MoCrP [Pnma] was studied in DFT (r2SCAN), where its magnetic moment equals 0.00 μ_B/atom.
BaTiS3 [Cmc21] was studied in r2SCAN shifted to the HSE06 gap, where its refractive index along the a axis at 589 nm equals 2.99, its refractive index nb at 589 nm equals 2.95 and its index of refraction for c-polarized light (589 nm) equals 2.39. Experiment gives BaTiS3 (P63/mmc) a refractive index of 2.61 (in the basal plane, polarised FTIR with ellipsometry) and a refractive index of 3.37 (along c, polarised FTIR with ellipsometry).
Within DFT (r2SCAN), ZrVFe4 [F-43m] is found to have an absorption cross section per unit volume of a small sphere in water from 400 to 700 nm of 14 μm²/μm³ and an absorption cross section per unit volume of a small sphere in water from 700 to 1350 nm of 3.6 μm²/μm³.
La2Mg4IrPt [Amm2] was studied in DFT (r2SCAN), where its elastic constant C44 equals 21.7 GPa, its elastic constant C55 equals 34.2 GPa and its elastic constant C66 equals 53.2 GPa.
Bi₂Pd₃Sb₂ [C2/m, no. 12] was studied in DFT (r2SCAN), where its distance between the nearest palladium and antimony atoms equals 2.66 Å and its distance between the nearest palladium and bismuth atoms equals 2.86 Å.
MgNiPt₂ [Cmmm, no. 65] was studied in DFT (r2SCAN), where its 3d-projected electron count per Ni site in the occupied bands equals 8.7, its DOS-weighted average of E − EF over occupied Ni 3d states equals -1.80 eV, its 5d-projected electron count per Pt site in the occupied bands equals 9.2 and its DOS-weighted average of E − EF over occupied Pt 5d states equals -3.43 eV.
Within r2SCAN+rVV10, BaS₃Sn [Pnma, no. 62] is found to have a B/G of 1.87, a longitudinal speed of sound of 4.47 km/s, a transverse elastic wave velocity vt of 2.50 km/s, a mean sound speed of 2.78 km/s, a TD of 285 K and a minimum lattice thermal conductivity κ_min of 0.63 W m-1 K-1.
Within DFT (r2SCAN), C₅La₄Ni₃ [C2/m, no. 12] is found to have a 5d-projected electron count per La site in the occupied bands of 2.0, a DOS-weighted average of E − EF over occupied La 5d states of -2.53 eV, a 4f-projected electron count per La site in the occupied bands of 0.2, a DOS-weighted average of E − EF over occupied La 4f states of -2.16 eV, a 3d-projected electron count per Ni site in the occupied bands of 8.7 and a DOS-weighted average of E − EF over occupied Ni 3d states of -2.18 eV.
Na3SbO(PO4)2 [P212121] was studied in DFT (r2SCAN), where its average Bader charge of Na equals 0.90 e, its average Bader charge of Sb equals 3.16 e, its average Bader charge of P equals 3.86 e and its average Bader charge of O equals -1.51 e.
Within r2SCAN+rVV10, C₄H₈AgBF₄S₂ [P1̄, no. 2] is found to have an average volume per atom of 10.7 Å³/atom.
Cs₃I₈Rb₃V [R3̄m, no. 166] was studied in r2SCAN+U+rVV10, where its Bader volume averaged over Cs sites equals 40.8 Å³, its Bader volume averaged over Rb sites equals 30.2 Å³, its Bader volume averaged over V sites equals 14.4 Å³ and its Bader volume averaged over I sites equals 56.8 Å³.
La3Pd4Sn4 [Immm] was studied in DFT (r2SCAN), where its formation energy equals -0.89 eV/atom.